Simulation summary

We ran HSE06 on tetragonal Ti$_{3}$BC$_{3}$ [No. 123] and found that its volume is 9.8 Å³ per atom.

We ran MGGAC on tetragonal In$_{4}$NP$_{2}$As [No. 115] and found that its hole mass (harmonic mean over directions) is 0.147 m_e.

We ran HSE06 on cubic NbTi$_{2}$ [No. 227] (at the lattice parameters of NbV$_{2}$) and found that its calculated band gap is 0.00 eV. As measured, unstrained NbTi2 (phase not stated) has a band gap of 0 eV (a metal, no gap).

We ran PBEsol on orthorhombic Ir$_{2}$RhPt [No. 25] and found that its Poisson's ratio (Hill average) is 0.267, its longitudinal speed of sound in a polycrystal is 5.415 km/s, its transverse speed of sound in a polycrystal is 3.054 km/s and its elastic Debye temperature is 418.3 K.

We ran r2SCAN on rhombohedral YCd$_{2}$AsO$_{6}$ [No. 146] (at the lattice parameters of YCd$_{2}$SbO$_{6}$) and found that its mean distance to the nearest neighbour is 2.006 Å and its mean distance from the As site to its 6 nearest neighbours is 1.892 Å.

When orthorhombic RhGeO$_{4}$ [No. 65] (uniaxial ε_[010] = +2%, ε$_{⊥}$ = 0) is calculated with LDA, the density of states within about 0.2 eV of the Fermi level is 0.504 states/eV per atom, the energy relative to the unstrained cell is 6.896 meV/atom and the uniaxial stress, positive in tension is 10.80 GPa.

We ran PBEsol on monoclinic Li$_{2}$Ba$_{2}$ZrSe$_{4}$S [No. 8] and found that its volume is 24.9 Å³ per atom.

We ran r2SCAN on MgHfN2 [R-3m] and found that its formation energy is -1.67 eV per atom.

We ran DD-RSH-CAM+SOC on monoclinic HgNO$_{2}$ [No. 14] (at 3 GPa) and found that its calculated band gap is 3.28 eV.

When monoclinic Na$_{2}$ScSbSe$_{4}$ [No. 10] is calculated with MACE-MPA-0 (machine-learned potential), the formation energy is -1.12 eV per atom.

We ran DD-RSH-CAM on monoclinic Y$_{2}$TeSeF$_{2}$ [No. 12] (under biaxial strain of -0.5% in the (010) plane) and found that its calculated band gap is 1.97 eV.

When LiVN2 [I-42d] is calculated with HSE06, the bulk modulus is 94 GPa.

When rhombohedral Nb$_{2}$N [No. 166] is calculated with PET-OMat-S (machine-learned potential), the volume is 14.0 Å³ per atom.

When hexagonal RbAlSi [No. 194] is calculated with rMGGAC, the hole mass (harmonic mean over directions) is 0.297 m_e.

We ran SCAN+rVV10 on RhAlF6 [R-3] (remark: doubtful) and found that its hole mass (harmonic mean over directions) is 5.798 m_e.

When scheelite-type CaMoO$_{4}$ [No. 88] (under biaxial strain of -1% in the (001) plane) is calculated with HSE06, the calculated band gap is 4.89 eV. Experimentally, unstrained CaMoO4 (I41/a) has a band gap of 4.76 eV (single crystal, optical absorption edge).

We ran r2SCAN on monoclinic Na$_{5}$H$_{4}$F [No. 12] and found that its lattice constant a is 11.13 Å, its lattice constant b is 3.355 Å, its lattice constant c is 8.222 Å, its density is 1.715 g/cm³, its mean distance to the nearest neighbour is 2.352 Å and its β of the conventional cell is 119.6 °.

We ran PBEsol+D3(BJ) on BaMgO2 [P4/nmm] (remark: doubtful) and found that its hole mass (harmonic mean over directions) is 1.436 m_e.

We ran PET-OMat-S (machine-learned potential) on hexagonal Pt$_{5}$Sn [No. 189] and found that its volume is 16.4 Å³ per atom.

We ran PBEsol on cubic ScNi$_{4}$Au [No. 216] (uniaxial [111] strain of +1.2%) and found that its volume is 12.7 Å³ per atom.

We ran PET-MAD-S 1.6 (machine-learned potential) on B3N2P [I-4m2] (-1.5% biaxial strain in the (110) plane) and found that its volume is 7.4 Å³ per atom.

When WAu3 [P4/nmm] is calculated with MACE-MPA-0 (machine-learned potential), the volume is 17.7 Å³ per atom.

We ran PBEsol on MgGa2SeSTe2 [P1] and found that its formation energy is -0.62 eV per atom.

When MgAs2 [I4122] is calculated with r2SCAN, the electron effective mass is 0.16 electron masses.